DFT results

BaPbZr2O6 (Pmm2), at 2.5 GPa by HSE06@PBE => calculated smallest direct gap 5.029 eV
SiCO4 (C2221), uniaxial strain ∥ [001]: -3.6% by hybrid DFT (HSE06) => calculated smallest direct gap 8.613 eV
Pb2ZrTiO6 (I4mm) by hybrid DFT (HSE06) => calculated smallest direct gap 3.833 eV
AgZn2GaO4 (P2/m) by HSE06@PBE => calculated smallest direct gap 2.516 eV
ordered Si0.125Ge0.875 (P-43m), biaxially strained by -1% in the (110) plane by GW (G0W0@PBE) => calculated smallest direct gap 0.777 eV
VOF3 (Pnc2) by hybrid DFT (HSE06) => calculated smallest direct gap 3.522 eV
ordered ZnSe0.25Te0.75 (R3m), uniaxial strain ∥ [0001]: +1.5% by DFT-PBE => calculated smallest direct gap 0.537 eV
β-Ge3N4, biaxially strained by +3% in the (0001) plane by DFT-PBE => calculated smallest direct gap 1.424 eV
InAlN2 (P3m1), +1% biaxial strain in the (0001) plane by GW (G0W0@PBE) => calculated smallest direct gap 1.726 eV [lab value: Al0.5In0.5N (alloy, wurtzite, P63mc): optical gap 2.56 eV (film, sputtered on sapphire, degenerate n-type 10^20-10^21 cm-3, Burstein-Moss shifted)]
SnSi4C5 (R3m) by revPBE+D3(BJ) => calculated smallest direct gap 2.676 eV
cubic CsPbBr3 (Pm-3m), +1.5% biaxial strain in the (001) plane, other dimensions held by HSE06@PBE => calculated smallest direct gap 1.993 eV
cubic perovskite CsCdCl3 by DFT-PBEsol => calculated smallest direct gap 2.239 eV [lab value: CsCdCl3 (P63/mmc): optical gap 4.75 eV (optical absorption)]
Ba2PbHfO6 (Fm-3m), constrained to the Ba2PbTiO6 lattice by hybrid DFT (HSE06) => calculated smallest direct gap 4.804 eV
rutile GeO2 (P42/mnm) by DFT-PBE => calculated smallest direct gap 1.200 eV [lab value: band gap 4.6 eV (rutile)]
ordered Cd0.75Zn0.25Se (Pm), P = 2 GPa by HSE06@PBE => calculated smallest direct gap 1.661 eV
InAlO3 (C2/m) by r2SCAN+rVV10 => calculated smallest direct gap 2.577 eV
ordered Hf0.25Zr0.5Ti0.25Se2 (P-42m) by DFT (r2SCAN) => calculated smallest direct gap 0.562 eV
ZrTi3O8 (P-4m2), -3.6% biaxial strain in the (110) plane, other dimensions held by GW (G0W0@PBEsol) => calculated smallest direct gap 3.963 eV
PbSi2N4 (Pm) by WC => calculated smallest direct gap 0.831 eV
3R-MoSSe by PBE+D3(BJ) => calculated smallest direct gap 1.648 eV
Ge3SiO8 (P2/m), +2% biaxial strain in the (100) plane, other dimensions held by DFT (r2SCAN) => calculated smallest direct gap 2.481 eV
YbMg2SbBi (P3m1) by hybrid DFT (HSE06) (remark: 4f levels left out) => calculated smallest direct gap 1.480 eV
GeInSbTe4, 2D sheet by DFT-PBEsol => calculated smallest direct gap 0.716 eV
CdAlGaS4 (I-4), biaxially strained by -3% in the (110) plane by rev-vdW-DF2 => calculated smallest direct gap 2.137 eV
ordered In0.5Al1.5O3 (R3), +2.4% biaxial strain parallel to (0001), zero out-of-plane strain by DFT-PBEsol => calculated smallest direct gap 3.324 eV
CdSn3O4, 2D sheet, uniaxial strain εyy = +2%, y in-plane and ⊥ shortest lattice vector by HSE06@PBE => calculated smallest direct gap 2.678 eV
Sc6GaN7 (Immm), constrained to the Sc6InN7 lattice by DFT-PBE => calculated smallest direct gap 0.518 eV
Si2N2O (Cmc21) by GW (G0W0@PBE) => calculated smallest direct gap 6.960 eV
LaYAl2O6 (I-42m), biaxially strained by -3% in the (001) plane by DFT-PBE => calculated smallest direct gap 3.361 eV
ordered MoSe1.25Te0.75 (P3m1), biaxially strained by +1.2% in the (0001) plane by PBE+D3(BJ) => calculated smallest direct gap 0.781 eV
ordered W0.5Mo0.5S2, 2D sheet by HSEsol => calculated smallest direct gap 2.192 eV
wolframite-type ScTaO4 (P2/c) by r2SCAN0 => calculated smallest direct gap 6.828 eV